Computed values

Within SevenNet-l3i5 (machine-learned potential), Nb2As3 in C2/m is found to have an enthalpy of formation of -0.5 eV per atom.
Within PET-MAD-S 1.6 (machine-learned potential), Be2MgN2 in P-3m1 is found to have an enthalpy of formation of -1.2 eV per atom.
Ta2S5 in C2/m was studied in PET-OMAD-S (machine-learned potential) (remark: doubtful: it relaxed to a cell whose proportions differ from the given one's by over 8%), where its cell volume per atom equals 24 Å³/atom.
Within DFT-PBEsol, ZnHgS2 in P3m1 (+1% biaxial strain in the (11-20) plane) is found to have a cell volume per atom of 22 Å³/atom.
A two-dimensional (2D) nanosheet of NiPO3 was studied in hybrid DFT (HSE06) (remark: not the ground state), where its magnetic moment per atom equals 0.4 μ_B/atom.
Within PBE+D3(BJ), AgZn in P4/mmm is found to have a cell volume per atom of 15 Å³/atom. In experiments on AgZn (Pm-3m), the volume is 15.72 Å³/atom (diffraction).
Within PET-OMat-S (machine-learned potential), zinc-blende GaSb in F-43m (remark: without LO-TO splitting) is found to have a highest optical phonon frequency at Γ of 212 cm-1. When it is measured, the highest zone-centre phonon is 225.6 cm⁻¹ (zinc blende, Raman scattering).
Within PET-MAD-S 1.6+D3(BJ) (machine-learned potential), InVN2Cl2 in Cm (-3% biaxial strain in the (100) plane) is found to have a cell volume per atom of 18 Å³/atom.
Within DFT-PBE, InScYN3 in Imm2 is found to have a calculated direct band gap of 1.525 eV.
Within DFT-PBEsol, AlZr4HfN6 in Pm is found to have a calculated density of 8.056 g cm⁻³, a nearest-neighbor distance averaged over all atoms of 2.180 Å, a lattice parameter a of 5.519 Å, a b of 3.148 Å, a lattice parameter c of 7.764 Å and an interaxial angle β in the conventional cell of 90.22 °.
HgCd2S3 in I-4m2 (+2% biaxial strain in the (001) plane) was studied in PET-OMat-S+D3(BJ) (machine-learned potential), where its wavenumber of the lowest-lying optical phonon at the Brillouin zone centre (negative if imaginary) equals 33.37 cm-1.
Within PET-MAD-S 1.6 (machine-learned potential), CaZn2P2 in P-3m1 (-1% biaxial strain in the (0001) plane) is found to have a cell volume per atom of 19 Å³/atom. Experiment gives unstrained CaZn2P2 (P-3m1) a volume of 19.31 Å³/atom (diffraction).
Within LAK, Co2La2I in P-6m2 (remark: doubtful: it includes the strain energy of another functional's geometry) is found to have an enthalpy of formation of -0.4 eV per atom.
Within PBE+D3(BJ), Sn2SSe3 in P-6m2 is found to have a cell volume per atom of 24 Å³/atom.
Within CHGNet 0.3.0 (machine-learned potential), Hf3N2 in R3m is found to have a cell volume per atom of 14 Å³/atom.
Within PET-OMAD-S (machine-learned potential), Zr2Ti4NbN7 in R-3m (+1.5% biaxial strain in the (0001) plane) is found to have a total energy per atom referenced to zero strain of 4.943 meV per atom and an avg. in-plane stress (+ = tension) of 5.178 GPa.
In3AlCd2O8 in R-3m (+3.6% biaxial strain in the (0001) plane) was studied in PW91, where its calculated direct band gap equals 0.792 eV.
Within DFT (LDA), WSi2 in P6/mmm is found to have a cell volume per atom of 14 Å³/atom. In the lab, WSi2 (I4/mmm) shows a volume of 13.48 Å³/atom (diffraction).
Within PET-OMat-S (machine-learned potential), InScN2 in R-3m (+3% biaxial strain in the (11-20) plane) is found to have a cell volume per atom of 13 Å³/atom.
Ta2ZrB3 in P-3m1 was studied in MACE-MPA-0 (machine-learned potential), where its incompressibility equals 241 GPa.
Within PET-OMat-S (machine-learned potential), Ga2MgGeN4 in I-4 (-0.75% biaxial strain in the (001) plane) (remark: without LO-TO splitting) is found to have a highest optical phonon frequency at Γ of 676 cm-1.
Within mBJ, monoclinic Na2CO3 (+3% biaxial strain in the (001) plane, other dimensions held) (remark: doubtful) is found to have a hole eff. mass (directional harmonic avg.) of 4.956 m_e.
Within DFT-PBE, a two-dimensional (2D) nanosheet of SnGeS2Se2 is found to have a lattice parameter a of 3.660 Å, a b of 6.350 Å, a nearest-neighbor distance averaged over all atoms of 2.535 Å and a thickness d from the bottommost to the topmost atom of 3.023 Å.
Within DFT (LDA), Te in Pm-3m (at 1.5 GPa) is found to have a near-Fermi-level density of states (DOS, window half-width ≈ 0.2 eV) of 0.548 states/eV per atom.
A two-dimensional (2D) nanosheet of HfSSe was studied in DFT (r2SCAN), where its conduction band minimum below the vacuum level equals 5.0 eV.
Within PBE+U, BaSrTi2O6 in Amm2 (on the lattice of BaSrZr2O6) is found to have a calculated VBM–CBM gap of 2.7 eV. As measured, Ba0.5Sr0.5TiO3 (alloy, Pm-3m) has an optical gap of 3.96 eV (film).
Ga5N2Sb3 in Imm2 (at 3 GPa) was studied in DFT (r2SCAN), where its calculated VBM–CBM gap equals 0.0 eV.
BiKO2 in R-3m (at 5 GPa) was studied in PBE+D3, where its m_e* equals 0.32 m_e.
Within MACE-MPA-0 (machine-learned potential), ScN in Fm-3m (on the lattice of InN) is found to have a polycrystalline longitudinal sound velocity of 8.934 km/s, an aggregate shear-wave velocity V_S of 5.759 km/s and a Debye temperature derived from elastic moduli of 801.8 K. In the lab, unstrained ScN (Fm-3m) shows a Debye temperature of 721 K.
Within HSE06@PBE, a two-dimensional (2D) nanosheet of Ge2TeSe (+2% uniaxial strain along a shortest lattice vector) is found to have a calculated direct band gap of 1.235 eV.
Al2GaP3 in P3m1 (-2.4% biaxial strain in the (0001) plane) was studied in PBE0@PBE, where its calculated VBM–CBM gap equals 2.6 eV.
Be2CaAs2 in P-3m1 (+1% uniaxial strain along [0001]) was studied in PET-OMAD-S+D3(BJ) (machine-learned potential), where its wavenumber of the lowest-lying optical phonon at the Brillouin zone centre (negative if imaginary) equals 96.24 cm-1.